Calculated properties

- perovskite barium stannate, +1.5% [110] uniaxial strain: PBE+rVV10L energy difference ΔE with respect to the unstrained lattice 2.153 meV atom⁻¹, uniaxial tensile stress (negative in compression) 3.363 GPa
- CaCuOS (Pmmm), at 20 GPa: MACE-MPA-0 (machine-learned potential) V/N 13.6 Å3/atom
- C6Nb5 (P63/mcm, No. 193): PET-OMat-S (machine-learned potential) c44 116.9 GPa, Voigt-Reuss-Hill Poisson ratio ν_VRH 0.276, longitudinal acoustic velocity (polycrystalline average) 7.769 km/s, isotropic aggregate VS 4.322 km/s, Debye characteristic temperature from elastic data 622.7 K
- AlCu2O4Sc (C2/m, No. 12): PBEsol V/N 11.2 Å3/atom
- ordered Zr0.5Hf0.5Si (P21/m, No. 11): PET-OMat-S (machine-learned potential) arithmetic mean of the Voigt and Reuss shear moduli 88.81 GPa, E_VRH 220.9 GPa
- zirconium silicate (C2221, No. 20): PBE formation enthalpy -3.00 eV atom⁻¹; vs observed: ZrSiO4 (I41/amd): formation enthalpy -2035 kJ/mol, or -3.516 eV/atom (powder, 298 K, oxide melt solution calorimetry)
- ordered Sn0.5GeSi1.5N4 (Pm, No. 6): PBEsol orientationally averaged effective hole mass (harmonic average) 1.323 m0
- AuCoSn8 (C222, No. 21), lattice fixed to that of PdAuSn8: r2SCAN density of states N(E) averaged over approximately EF ± 0.2 eV 0.387 states/eV per atom
- thortveitite-type scandium disilicate: PBE (remark: doubtful) orientationally averaged effective hole mass (harmonic average) 3.284 m0
- 1T-tantalum disulfide: LDA density of states N(E) averaged over approximately EF ± 0.2 eV 0.459 states/eV per atom, average electron speed at the Fermi level 5.662 10⁵ m/s, arithmetic mean of the Voigt and Reuss shear moduli 49.92 GPa, E_VRH 119.3 GPa, c11 197.6 GPa, c12 37.15 GPa
- NiSi4Ti (Amm2, No. 38), pressurized to 4 GPa: PBE distance from nickel to the furthest atom in its first coordination sphere 2.715 Å, volumetric change -3.257 %
- ordered TlAl0.5Ga0.5SeTe, nanosheet: PBE (remark: doubtful) E_vac − E_CBM 4.61 eV